Calculations on BiFeSb14Te24 [Cm] with r2SCAN+rVV10 yield a maximum on-site magnetic moment of 3.61 μ_B, a saturation magnetisation μ_0M_s of 0.00 T and a min(E_non-FM) − EFM of -14 meV per magnetic atom.
With r²SCAN, we obtain for elemental chromium (Cr) [Im-3m] a shear modulus μ of 122 GPa and a modulus of elasticity in tension of 265 GPa. In experiments on it, the shear modulus is 115.3 GPa (bcc) and the Young's modulus is 279 GPa (300 K, bulk).
With r2SCAN, against HSE06's band edges, we obtain for a nitrogen interstitial (N_i) in periclase (magnesium monoxide) a depth of the donor charge transition level from the CBM of 4.07 eV, an acceptor ionisation energy (EA − EV) of 3.94 eV and a deepest defect transition level, from the nearer of the VBM and CBM of 2.60 eV.
Calculations on CdMg2Se4Zn [I-42m] with r²SCAN yield a K0 of 53 GPa.
Calculations on La3WSi6O18 [P3] with r²SCAN yield a K0 of 75 GPa.
With r2SCAN (on a learned potential's structures, which DFT didn't relax again where its forces were small, with any size correction from that potential's own relaxations), we obtain for Al4O8Zr [C2/m] (ion: Cu, by: interstitial, directions: 1) a copper interstitial migration energy along the most favorable pathway of 0.097 eV.
Calculations on the (110) InTh2 surface [I4/mcm] with r2SCAN+rVV10 yield a surface energy of 1.48 J/m^2.
Calculations on Ag6HgIn [Amm2] with r²SCAN yield a shear modulus μ of 23 GPa and a modulus of elasticity in tension of 64 GPa.
Calculations on a cobalt substitutional on indium (CoIn) in In4P4SZn [R3m] with the study of a defect (r2SCAN+rVV10, against HSE06's band edges) yield a defect formation energy E_f (EF at midgap, most favorable chemical potentials) of 1.19 eV.
With r²SCAN, we obtain for HfPtZn2 [F-43m] a magnetic moment per atom of 0.00 μB/atom.
Calculations on Ca3ZnMnO6 [R-3c] with r²SCAN yield a crystallographic density Dx of 4.41 g/cm3, an energy above the lowest-energy combination of other phases of -1 meV per atom and an atomisation energy per atom of 5.22 eV atom⁻¹.
With PET-MAD, on structures that it relaxed and DFT didn't, we obtain for the (110) B2 ruthenium monosilicide surface (remark: on (110), next to Ru) a ΔE‡(H2* dissociation, MLIP//MLIP) of 0.10 eV, a MLIP transition-state energy for H2 dissociation on MLIP-relaxed structures of -0.37 eV and a co-adsorption energy of neighbouring H2 fragments from a machine-learning interatomic potential at its own optimised geometries of -0.37 eV.
Calculations on Ca3PdPt8 [R3m] with r2SCAN+rVV10 yield a shear modulus μ of 71 GPa and a modulus of elasticity in tension of 187 GPa.
Calculations on VO(AsO4) [P4/n] with r2SCAN+U yield a V/N of 12.3 Å3/atom. In the lab, VO(AsO4) (P21/c) shows a volume of 11.92 Å³/atom (298 K, diffraction).
With HSE, we obtain for Hg4Te2SeS [I-4] a calculated band-gap energy of 0.00 eV.
With HSE, we obtain for CdMn4O24Sb4Sr7 [P1] (remark: the magnetic order is undecided) a magnetic moment per atom of 0.40 μB/atom.
With r²SCAN, we obtain for the (211) InPd surface [Pm-3m] a WF of 4.49 eV.
With r2SCAN+rVV10, we obtain for ZnAl4As4Se [R3m] a shear modulus μ of 41 GPa and a modulus of elasticity in tension of 105 GPa.
Calculations on MoNi8 [I4/mmm] with r²SCAN yield a K0 of 235 GPa.
Calculations on AsCd2Ge2P3 [C2] with r²SCAN yield an enthalpy of formation of -0.16 eV atom⁻¹.
With r2SCAN+rVV10, we obtain for BiLaSr [I4/mmm] a crystallographic density Dx of 6.68 g/cm3, an atomisation energy per atom of 3.85 eV atom⁻¹ and an electronic density of states at the Fermi level N(EF) of 0.666 per eV per atom.
Calculations on BCoTa [Pmmn] with r²SCAN yield a K0 of 284 GPa.
Calculations on CdSb2S4 [C2/m] with DD-RSH-CAM with spin-orbit coupling yield a calculated band-gap energy of 1.90 eV.
Calculations on BiTi2 [I4/mmm] with r2SCAN+rVV10 yield a shear modulus μ of 35 GPa and a modulus of elasticity in tension of 92 GPa.